[DFT-PBE] ZnS [P3m1]: low-frequency dielectric constant = 9.3; vs observed: ZnS (F-43m): static permittivity = 8.9 (300 K, oscillator fit to infrared reflectivity)
[DFT-PBEsol] InGaAlP3 [Imm2]: low-frequency dielectric constant = 12.4